Calculated properties

With DFT-r2SCAN, we obtain for a neutral Ti vacancy in TiNb2Ga4 (I4/mmm) (28-atom cell) an average outward displacement of the defect's nearest neighbors of -0.327 Å and a largest host-atom relaxation distance of 0.327 Å.
Calculations on orthorhombic BaIrAl4 (Pmma, orthorhombic) with DFT-HSE06 yield a theoretical bandgap energy of 0.00 eV.
With DFT-PBEsol, we obtain for cubic CaSiO3 perovskite (Pm-3m) an atomic volume of 9.1 Å³ per atom. As measured, CaSiO3 (P-1) has a volume of 12.56 Å³/atom (diffraction).
Calculations on a neutral Sr interstitial in Sr2PtNi3Ge4 (P-4m2) (30-atom cell) with DFT-r2SCAN yield a D(E) averaged from about 0.4 eV below to about 0.4 eV above E_F of 0.441 states/eV per atom.
With HSE03, we obtain for the (0001) facet of hexagonal americium(III) chloride (P63/m, hexagonal) (4.1 Å film) (remark: doubtful) an E_vac − E_CBM of 5.46 eV.
With OFR2, we obtain for WC-type molybdenum monocarbide a D(E) averaged from about 0.4 eV below to about 0.4 eV above E_F of 0.224 states/eV per atom.
Calculations on a Zn-on-Al substitution (next to 3 Al, 8 Ru and 3 Ti) in monoclinic Ti2Ru4PtAl3 (Cm, monoclinic) (1 in 9) with rev-vdW-DF2 (remark: doubtful: it includes the strain energy of another functional's geometry) yield an energy of substitution of 1.63 eV.
With DFT-PBEsol, we obtain for Pd substituting for Si in A15 Mo3Si (Pm-3n) (1 in 8) a D(E) averaged from about 0.4 eV below to about 0.4 eV above E_F of 0.482 states/eV per atom.
Calculations on the neutral Y vacancy in tetragonal YFePd6 (P4/mmm, tetragonal) (32-atom cell, from the pure elements) with PET-OMat-S (machine-learned potential) yield an E_form of 4.70 eV.
With r²SCAN+rVV10, we obtain for V2WNi (P4/mmm) an atomic volume of 13.1 Å³ per atom.
Calculations on SiC (Cm) with WC yield a D(E) averaged from about 0.2 eV below to about 0.2 eV above E_F of 0.145 states/eV per atom.
With DFT-r2SCAN, we obtain for tetragonal Nb2Fe (I4/mcm, tetragonal) a length of lattice vector a of 6.000 Å and a unit-cell parameter c of 5.181 Å.
With DFT-r2SCAN, we obtain for Sn2Ge8Se3S3Te4 (Amm2) (remark: doubtful: the gap is so narrow that the bands may be inverted) an electron effective mass of 0.19 m₀.
With DFT-HSE06, we obtain for the neutral Pd vacancy (site 3 of 3) in tetragonal La2Pd4As3P (P-4m2, tetragonal) (40-atom cell) a D(E) averaged from about 0.4 eV below to about 0.4 eV above E_F of 0.324 states/eV per atom.
Calculations on monoclinic BaAgF6 (C2/m, monoclinic) with SevenNet-l3i5 (machine-learned potential) (remark: doubtful) yield an atomic volume of 15.5 Å³ per atom.
Calculations on tetragonal Ca2Ni4PAs3 (P-4m2, tetragonal) with r²SCAN+SOC yield a D(E) averaged from about 0.4 eV below to about 0.4 eV above E_F of 0.570 states/eV per atom.
Calculations on the (11-20) surface of GaAl5 (P-6m2) (7.1 Å film) with DFT-PBEsol yield a surface energy σ of 1.06 J/m2.
With HISS, we obtain for the (100) facet of orthorhombic tellurium dioxide (Ima2, orthorhombic) (10.4 Å film) (remark: doubtful: the cells may differ in a second way, such as a distortion that only some of them made, so their differences needn't come from the stated change) an E_vac − E_CBM of 3.76 eV.
Calculations on orthorhombic CuGeO3 (Pmma) with HSE12 (remark: not the ground state) yield a theoretical bandgap energy of 3.63 eV. When it is measured, the optical gap is 3.5 eV (roughly, at an unstated temperature, from the absorption edge).
With r²SCAN+D3(BJ)-ATM, we obtain for tetragonal HfZrPt2GaBi (I-4, tetragonal) a ΔH_f of -0.96 eV/atom.
Calculations on hexagonal NbCoGe (P63mc, hexagonal) with MACE-MPA-0 (machine-learned potential) yield a lowest zone-center optical phonon frequency (negative if imaginary) of 130.0 cm⁻¹.
With DFT-r2SCAN, we obtain for a neutral native I interstitial in orthorhombic Cs4ClI3 (Cmmm, orthorhombic) (32-atom cell, from the pure elements) (remark: doubtful: the cell, or its vacuum, may be too small for this result) an E_form of 0.51 eV.
With DFT (LDA), we obtain for a neutral O interstitial in LiSr2AgO4 (P4/mmm) (32-atom cell, from the pure elements) (remark: doubtful: it includes the strain energy of another functional's geometry) an E_form of 0.15 eV.
Calculations on A15 V3Si (Pm-3n) with HSE12s yield an atomic volume of 12.6 Å³ per atom. As measured, V3Si (Pm-3n) has a volume of 13.24 Å³/atom (diffraction).